DFT results

rocksalt LaTe, (110)-plane biaxial strain: +0.75% / r2SCAN+rVV10 / computed band gap 0.00 eV [expt.: unstrained LaTe (NaCl type, Fm-3m): band gap = 0 eV (a metal, no gap)]
ordered Sn0.5Ge0.5S in Pmn21, #31, 4 GPa / LDA / computed band gap 0.30 eV
HfSiO4 in F-43m, #216, (001)-plane biaxial strain: +2% / PBEsol / computed band gap 4.76 eV [expt.: unstrained HfSiO4 (amorphous): band gap = 6.0 eV]
Bi2Na3 in C2/c, #15, under uniaxial strain of +1.2% in the [100] direction / PBEsol / computed band gap 0.00 eV
Zn2TiGeO6 in R3, on the lattice of Zn2SnGeO6 / PBE+rVV10L+U / computed band gap 2.64 eV
HfMo2N3 in P-6m2 / SCAN / computed band gap 0.00 eV
ordered W0.5Mo0.5S1.5Se0.5 in P3m1, #156, (0001)-plane biaxial strain: -1% / LDA / computed band gap 0.69 eV
CaF2-type Al2Pt, (001)-plane biaxial strain: -1% / LDA / computed band gap 0.00 eV [expt.: unstrained Al2Pt (Fm-3m): band gap = 0 eV (a metal, no gap)]
SnSSe in P21/m, #11, (100) plane strained biaxially by +1.6%, remaining dimensions unchanged / PBE+D3(BJ) / computed band gap 0.68 eV [expt.: SnSSe (alloy, P-3m1): band gap = 1.59 eV (nanostructure, diffuse reflectance)]
rutile HfO2 in P42/mnm, #136 / HSE06 / computed band gap 5.63 eV [expt.: HfO2 (phase not stated): band gap = 5.68 eV]
Ga2S2Te in I41md, #109, (001)-plane biaxial strain: +3.6% / HSE06@PBE / computed band gap 2.92 eV
TaNb3CN3 in Pmm2, #25, cell parameters taken from Nb3VCN3 / optB88-vdW / computed band gap 0.00 eV
Lu2Ge2O5 in P-3m1, #164, 2 GPa / PBEsol / computed band gap 0.61 eV
BaTi2O5 in C2, -3.6% biaxial strain in the (100) plane, other dimensions held / PBEsol / computed band gap 1.98 eV [expt.: BaTi2O5 (C2): optical gap = 3.4 eV (roughly, at an unstated temperature, from the optical absorption edge, on a single crystal)]
BAlAsSb in R3m, #160 / HSE06+D3(BJ) / computed band gap 1.29 eV
BP in P63mc, #186, 10 GPa / PBE0@PBE / computed band gap 1.96 eV [expt.: BP (adamantine, F-43m) at ambient pressure: band gap = 2.0 eV (300 K)]
AlB3N3As in Imm2, #44 / HSE06@PBE / computed band gap 1.73 eV
cristobalite-type BAsO4 in I-4, #82, (001)-plane biaxial strain: +3% / HSE06@PBE / computed band gap 6.27 eV
ordered CsCl0.5Br0.5 in P4/mmm, #123 / r2SCAN / computed band gap 5.35 eV
ZrO2 in P42/nmc, -1.2% uniaxial strain along [001] / HSE06@PBE / computed band gap 5.97 eV [expt.: unstrained ZrO2 (tetragonal, P42/nmc): band gap = 5.8 eV]
ordered In0.5Ga0.5Se0.5Te0.5 in Fmmm, #69, under uniaxial strain of +3.6% in the [100] direction, other dimensions fixed / PBE / computed band gap 0.00 eV
PtSnS2Se2 in P3m1, #156 / optB88-vdW / computed band gap 0.28 eV
WNbSe3Te in P3m1, #156 / optB88-vdW / computed band gap 0.00 eV
CoPd3GeSi3 in Pm, at 4 GPa / optB86b-vdW / computed band gap 0.00 eV